{"compound": "Cu₂InGaTe₄", "space_group": "I-4", "method": "r2SCAN+D3(BJ)", "remark": "doubtful", "mean electronic relative permittivity": 9.052, "long-wavelength refractive index (mean over directions)": 3.009}
{"compound": "AuCd₅", "space_group": "P-62m", "system": "lattice parameters set to AuAg₅ values", "method": "MS0", "density of states within about 0.2 eV of the Fermi level [states/eV per atom]": 0.226}
{"compound": "2H-WSe₂", "method": "r2SCAN+D3(BJ)", "remark": "without LO-TO splitting", "highest zone-center phonon frequency [cm⁻¹]": 311, "observed": "highest zone-centre phonon = 310 cm⁻¹ (resonant Raman scattering)"}
{"compound": "CsZnSb", "space_group": "P6₃/mmc", "method": "DFT-LDA", "remark": "doubtful: it includes the strain energy of another functional's geometry", "formation energy [eV per atom]": -0.38}
{"compound": "RuCuAl2", "space_group": "Cmmm", "method": "vdW-DF2", "remark": "doubtful: it includes the strain energy of another functional's geometry", "formation energy [eV per atom]": -0.45}
{"compound": "SrPt3Si2", "space_group": "P6/mmm", "method": "vdW-DF2", "volume [Å³ per atom]": 19.8}
{"compound": "CsRbTlInO4", "space_group": "P2/m", "method": "MACE-MPA-0 (machine-learned potential)", "formation energy [eV per atom]": -1.33}
{"compound": "Zr₂InN MAX phase", "system": "-1% isotropic strain within the (11-20) plane", "method": "GGA-PBEsol", "volume [Å³ per atom]": 16.8}